First-principles data

Compound, Symmetry, Case, Functional, Average volume per atom [Å3/atom], expt.
IrGe, Pnma, -, optB88-vdW, 16.3, volume 15.37 Å³/atom (diffraction)
ordered CoGe0.625Si0.375, R3, -, PBE, 11.9, -
HfTaNb2Si8, Imm2, -, PBEsol, 15.1, -
Mg3Ag4In, R-3m, ε_biax = +1% in the (0001) plane, PBEsol, 18.3, -